Computed values

With DFT-PBE, we obtain for the Ge2HfNi(100) surface (Pmn2_1) (thickness t = 3.9 Å) a work function of 4.47 eV.

With DFT-r2SCAN, we obtain for the Al2Cu(100) surface (C2/m) (thickness t = 20.1 Å) a work function of 4.27 eV.

Calculations on the rock salt hafnium carbide(001) surface (Fm-3m) (thickness t = 6.9 Å) with DFT-PBE yield a work function of 3.95 eV. Experimentally, HfC (Fm-3m) has a work function of 4 eV.

Calculations on the MoNTi(110) surface (I4_1md) (thickness t = 7.4 Å) with SCAN yield a work function of 3.50 eV.

With DFT-PBEsol, we obtain for the (0001) surface of HfZr3 (P63/mmc) (5.1 Å film) a work function of 4.16 eV.

Calculations on a sheet of SSeTa (P6_3mc) (2-layer-thick film) with vdW-DF-C09 (remark: doubtful) yield a work function of 5.83 eV.

With DFT-PBE, we obtain for the Si2TiZr(100) surface (Pmn2_1) (thickness t = 7.4 Å) a work function of 3.72 eV.

With DFT-PBE, we obtain for the hexagonal tantalum disilicide(0001) surface (thickness t = 10.9 Å) a work function of 4.18 eV. When TaSi2 (P6222) is measured, the work function is 4.71 eV (298 K).

Calculations on neutral Bi on the S site (Bi_S) (next to 3 Bi, 2 In and 1 Sb) in a sheet of Bi2InS2SbTe4 (periodic cell with 20 atoms) with revPBE+D3(BJ) (remark: doubtful) yield a work function of 4.85 eV.

Calculations on the AlMn2Zn(110) surface (P4/mmm) (thickness t = 5.7 Å) with DFT-PBEsol yield a work function of 4.42 eV.

Calculations on the (110) surface of FeCo2Ni3 (P4mm) (5.2 Å film) with DFT-r2SCAN yield a work function of 4.65 eV.

Calculations on the IrO4Ti(010) surface (Cmmm) (thickness t = 13.0 Å) with PW91 yield a work function of 6.15 eV.

Calculations on the GeSi3Ti2(100) surface (C2) (thickness t = 6.4 Å) with vdW-DF-C09 yield a work function of 4.17 eV.

Calculations on the (11-20) surface of Sn2Si3C2Ge3 (R3m) (5.6 Å film) with DFT-r2SCAN yield a work function of 4.80 eV.

Calculations on the 3R-copper indium oxide(10-10) surface (thickness t = 4.8 Å) with DFT-PBE yield a work function of 5.38 eV.

With DFT-PBEsol, we obtain for the (11-20) surface of NiAs-type SnCu (P63/mmc) (8.2 Å film) a work function of 4.57 eV.

With DFT-PBE, we obtain for the NbO6Ta2(10-10) surface (P-3m1) (thickness t = 12.6 Å) a work function of 4.16 eV.

With DFT-PBE, we obtain for a sheet of Td-tungsten ditelluride (thickness 1 layer) a work function of 3.63 eV. In the lab, WTe2 (Pmn21) shows a work function of 4.9 eV ((001) face, laser ARPES).

With DFT-PBE, we obtain for the GaPd2Sb(100) surface (Pmn2_1) (thickness t = 7.4 Å) a work function of 4.54 eV.

With DFT-PBEsol, we obtain for the Cu2Sb-type manganese aluminum germanide(001) surface (thickness t = 11.7 Å) a work function of 4.61 eV.

With DFT-r2SCAN, we obtain for the As3Sn4(10-11) surface (R-3m) (thickness t = 10.7 Å) a work function of 4.51 eV.

Calculations on a sheet of brucite-type H2MnO2 (thickness 1 layer) with DFT (LDA) (remark: not the ground state) yield a work function of 2.00 eV.

Calculations on substitutional As on the Te site (As_Te) in a sheet of copper monotelluride (1-in-16 replacement) with DFT-r2SCAN (remark: doubtful) yield a work function of 4.71 eV.

Calculations on the (10-10) surface of Li5Al4 (P-3m1) (15.4 Å film) with DFT-PBEsol yield a work function of 3.42 eV.